DFT results

When Sr₆Cu₅AgZn₆ (#174) is calculated with HSE (remark: doubtful: it includes the strain energy of another functional's geometry), the ΔE_mix vs. P6̄2m SrAgZn and P6̄2m SrCuZn is -0.166 meV per atom.
We ran AM05 on a two-dimensional structure of SnZnSSe (remark: doubtful) and found that its EA is 3.79 eV.
When neutral v_Cu in Pd₃Au₄Cu (#12) (32-atom supercell, elemental reference states) is calculated with vdW-DF-cx (remark: doubtful: it includes the strain energy of another functional's geometry), the energy of formation is 1.55 eV.
When WTiO4 (P21212) is calculated with MACE-MPA-0 (machine-learned potential) (remark: without LO-TO splitting), the top zone-centre optical mode is 632 cm⁻¹.
When La2Zn2AsSbO2 (P4mm) is calculated with HSE, the calculated widest DOS gap near the Fermi level E_F is 0.878 eV and the calculated energy of the lowest unoccupied state relative to the highest occupied state is 0.878 eV.
We ran r2SCAN0 on a neutral Ge interstitial in BeCu2GeTe4 (I-4) (40-atom cell) (remark: doubtful) and found that its calculated widest DOS gap near the Fermi level E_F is 1.387 eV.
We ran r²SCAN on the (101̄0) surface of Sr₂Mg₆Sn₃ (#189) (22.4 Å thick film) and found that its avg. NN distance r_NN is 2.990 Å, its separation of the film's two opposite outermost atomic planes is 20.67 Å and its shortest interatomic distance d_min is 2.822 Å.
When neutral In_Sb in double perovskite Sr₂InSbO₆ (40-atom simulation cell) is calculated with PBE0, the calculated widest DOS gap near the Fermi level E_F is 2.879 eV, the calculated energy of the lowest unoccupied state relative to the highest occupied state is 1.033 eV, the total spin moment per cell is 2 μ_B and the largest atomic spin magnetic moment is 0.267 μ_B. In the lab, Sr2InSbO6 (P21/c) shows an optical gap of 4.0 eV (roughly, leaving aside a weak absorption at lower energies, at room temperature, by diffuse reflectance, on a powder).
We ran PET-OMat-S (machine-learned potential) on the (101̄0) surface of ScS (#194) (9.2 Å thick film) and found that its surface energy σ is 0.78 J m-2.
When a two-dimensional structure of HfSn₂S₂Se₄ (#12) (2-layer) is calculated with r2SCAN+D3(BJ), the VBM depth below vacuum is 6.17 eV.
When a two-dimensional structure of TiS₅ (#63) (1L nanosheet) is calculated with LDA, the calculated bandgap energy is 0.00 eV.
We ran TM on IrPt₁₁Ag₄ (#40) (well-separated dopants) and found that its DOS within ~0.4 eV of E_F is 0.872 states/eV per atom.
When MnFeCoNi (I-4m2) is calculated with HSE, the net magnetic moment μ is 2.26 μ_B/atom. Experimentally, MnFeCoNi (fcc, Fm-3m) has a saturation moment per atom of 0.19 μB (as-cast, not at 0 K).
We ran GGA-PBEsol on La3Ni2Si3 (Cmcm) and found that its θ_D from the mean sound velocity is 294.4 K.
When TaW₃Mo₄ (#71) is calculated with r2SCAN+SOC (remark: doubtful: it includes the strain energy of another functional's geometry), the formation energy from the elements is -0.05 eV atom⁻¹.
We ran r²SCAN on the (110) surface of SrHN (#107) (10.6 Å thick film) and found that its VBM depth below vacuum is 2.37 eV.
We ran GGA-PBEsol on the (001) surface of TaW₅Mo₆ (#71) (20.1 Å thick film) (remark: doubtful) and found that its DOS within ~0.2 eV of E_F is 0.606 states/eV per atom.
When rutile VO2 (P42/mnm) is calculated with PBEsol+DMFT, the highest long-lived on-site d-electron moment in the paramagnetic (PM) phase is 0.640 μ_B and the largest instantaneous d-shell magnetic moment is 1.573 μ_B.
We ran HSE on EuCoO3 (Pnma) and found that its largest atomic spin magnetic moment is 5.961 μ_B.
When Al_In (site 3 of 5) in In₅Ga₃P₄As₄ (#156) (1/15 substitution) is calculated with BEEF-vdW, the calculated energy of the lowest unoccupied state relative to the highest occupied state is 0.150 eV.
We ran r²SCAN on SbScO3 (R3m) and found that its elastic constant C44 is 25.72 GPa, its isotropic Poisson ratio (VRH) is 0.318, its longitudinal wave speed c_L in a polycrystal is 5.343 km/s, its transverse sound velocity v_t of the polycrystalline aggregate is 2.761 km/s and its θ_D from the mean sound velocity is 374.4 K.
When the (100) surface of V₇Co (#139) (8.2 Å thick film) is calculated with r²SCAN, the vacuum work function is 4.76 eV.
We ran r2SCAN+D4 on the (010) surface of CdZn₂Se₃ (#9) (6.1 Å thick film) and found that its EA is 3.63 eV.
When neutral Ga_Mn in TaMn₄Ga (#216) (24-atom simulation cell) is calculated with GGA-PBEsol, the DOS within ~0.4 eV of E_F is 1.096 states/eV per atom, the spin polarisation in the vicinity of the Fermi level is 21.01 %, the total spin moment per cell is 7.502 μ_B and the largest atomic spin magnetic moment is 0.758 μ_B.